Calculated properties

Formula & Symmetry & Case & Method & Remark & Result & expt. \\
\hline
SnSiGe2 & R3m & at 1 GPa & r2SCAN & - & electronic density of states near the Fermi level (within about 0.2 eV) 0.020 states/eV per atom & - \\
TaW3 & P2/m & - & PBEsol & - & computed band gap E$_{g}$ 0.00 eV & - \\
zinc blende GaP & F$\bar{4}$3m, cubic & - & PBEsol & - & VRH shear modulus G 53.54 GPa; isotropic Young's modulus in the Voigt–Reuss–Hill (VRH) scheme 132.9 GPa; C11 135.5 GPa; C12 60.44 GPa; C44 67.95 GPa & shear modulus 56.5 GPa, Young's modulus 142.9 GPa (zincblende, isotropic polycrystal average), C11 138.2 GPa (single crystal, 300 K), C12 62.53 GPa (single crystal, 300 K), C44 70.47 GPa (single crystal, 300 K) \\
RbKAgSb & Ama2, orthorhombic & - & HSE12 & doubtful: it includes the strain energy of another functional's geometry & mixing enthalpy with respect to Cmcm Rb$_{2}$AgSb and Cmcm K$_{2}$AgSb 4.475 meV atom⁻¹ & - \\
ordered Mg$_{0.25}$Hg$_{0.75}$Se & P$\bar{4}$3m, cubic & - & r2SCAN & - & maximum phonon frequency at Γ (simulation cell) 272.6 1/cm; mixing enthalpy with respect to F$\bar{4}$3m MgSe and F$\bar{4}$3m HgSe 12.82 meV atom⁻¹ & - \\
ordered Ga$_{0.25}$Al$_{0.75}$N & P3m1, trigonal & +1.5% uniaxial strain along [0001] & r2SCAN & - & mean transverse strain ε$_{trans}$ -0.273 % & - \\
BeO & P63/m & - & MS-B86bl & - & mean atomic volume 8.3 Å³/atom & BeO (P63mc): volume 6.90 Å³/atom (diffraction) \\
HgBe$_{3}$S$_{3}$Se & R3m, rhombohedral & +2% uniaxial strain along [11-20] & PBEsol & - & strain energy 2.079 meV atom⁻¹; σ (uniaxial, tension positive) 1.903 GPa & - \\
NiAl4Pb & P4/mmm & - & TM & - & mean atomic volume 18.9 Å³/atom & - \\
tetrataenite (NiFe) & - & +1.5% biaxial strain in the (110) plane & PBEsol & - & electronic density of states near the Fermi level (within about 0.2 eV) 0.639 states/eV per atom; spin polarization near the Fermi level -31.34 %; maximum atom-resolved spin moment 2.602 Bohr magnetons; strain energy 3.398 meV atom⁻¹; average in-plane stress (σ$_{xx}$ + σ$_{yy}$)/2 (tensile > 0) 3.206 GPa & unstrained NiFe (alloy, Fm-3m): ordered moment 2.6 μB (for Fe, neutron diffuse scattering) \\
Rb$_{4}$HgP$_{2}$ & R$\bar{3}$m, rhombohedral & - & HISS & - & computed smallest direct gap 1.730 eV; directional harmonic mean hole mass ⟨1/m$_{h}$*⟩⁻¹ 1.960 m_0 & - \\
AgAlTe$_{2}$ & I$\bar{4}$2d, tetragonal & - & HSE06 & - & computed band gap E$_{g}$ 2.07 eV & band gap 2.2 eV (chalcopyrite) \\
PbSiO$_{3}$ & Pm$\bar{3}$m, cubic & - & HSE06 & without LO-TO splitting & highest Γ-point phonon frequency 570 1/cm & - \\
Mg$_{3}$Zn$_{4}$Se$_{7}$ & R3m, rhombohedral & - & PET-OMat-S (machine-learned potential) & without LO-TO splitting & highest Γ-point phonon frequency 323 1/cm & - \\
InOF & P2$_{1}$/c, monoclinic & on the lattice of ScOF & PBEsol & - & lowest zone-center optical phonon frequency (negative if imaginary) 88.23 1/cm & - \\
InAl2P2As & I-4m2 & - & PBEsol & - & lowest zone-center optical phonon frequency (negative if imaginary) 78.39 1/cm; mean high-frequency relative permittivity 9.573; average lattice thermal conductivity at 300 K 25.84 W/(m·K); phonon thermal conductivity κ$_{ph}$ in the plane normal to c at 300 K 30.23 W/(m·K); direction-averaged lattice contribution to the thermal conductivity at 300 K with every element isotopically pure 25.91 W/(m·K); directionally averaged long-wavelength refractive index 3.094 & - \\
Sr$_{6}$SiGeO$_{2}$ & Imm2, orthorhombic & - & PBEsol & - & isotropic aggregate V$_{S}$ 2.370 km/s; θ$_{D}$ from elastic constants 269.5 K & - \\
HfTeHBr & R3m, rhombohedral & - & MACE-MPA-0+D3(BJ) (machine-learned potential) & - & mean atomic volume 20.1 Å³/atom & - \\
CoPSe & Pmn21 & - & vdW-DF-cx & - & electronic density of states near the Fermi level (within about 0.2 eV) 0.124 states/eV per atom & - \\
Na$_{2}$AuBr & Fm$\bar{3}$m, cubic & - & vdW-DF-cx & - & electron effective mass 0.25 m_0 & - \\
Fr$_{2}$K$_{4}$I$_{4}$BrCl & Cm, monoclinic & - & r2SCAN & - & formation energy from the elements -1.90 eV atom⁻¹ & - \\
Y$_{2}$In$_{2}$AlN$_{5}$ & R$\bar{3}$m, rhombohedral & - & HSE06 & - & computed smallest direct gap 2.688 eV & - \\
CaBr$_{2}$ & R$\bar{3}$m, rhombohedral & on the lattice of CaCl2 & M05 & - & computed smallest direct gap 7.128 eV & - \\
Pt$_{5}$Ag & P4/mmm, tetragonal & - & HSE12 & - & computed band gap E$_{g}$ 0.00 eV & - \\
BaSrZnF$_{6}$ & Imm2, orthorhombic & - & PBEsol & - & lowest zone-center optical phonon frequency (negative if imaginary) -130.9 1/cm; mean high-frequency relative permittivity 2.538; directionally averaged long-wavelength refractive index 1.593 & - \\
Li3HF2 & Immm & - & SevenNet-0 (machine-learned potential) & - & VRH shear modulus G 33.24 GPa; isotropic Young's modulus in the Voigt–Reuss–Hill (VRH) scheme 76.07 GPa; Poisson's ratio (Voigt–Reuss–Hill average) 0.144; longitudinal wave speed c$_{L}$ in a polycrystal 6.335 km/s; isotropic aggregate V$_{S}$ 4.084 km/s; θ$_{D}$ from elastic constants 659.0 K & - \\
LaPd2Al3 & P6/mmm & - & WC & - & electronic density of states near the Fermi level (within about 0.2 eV) 0.480 states/eV per atom & - \\
LiNaGeF$_{6}$ & P312, trigonal & - & PET-MAD-S 1.6 (machine-learned potential) & without LO-TO splitting & highest Γ-point phonon frequency 603 1/cm & - \\
ZrNiCuZn & F$\bar{4}$3m, cubic & - & r²SCAN+rVV10 & - & mean atomic volume 14.1 Å³/atom & - \\
SiS2 & Fdd2 & - & r2SCAN & - & maximum phonon frequency at Γ (simulation cell) 601.2 1/cm & - \\
InCdBiBr6 & P312 & - & EV93 & - & computed band gap E$_{g}$ 2.90 eV & - \\
Y$_{3}$GaSe$_{2}$ & Immm, orthorhombic & - & HSE03 & - & bulk modulus 72 GPa & - \\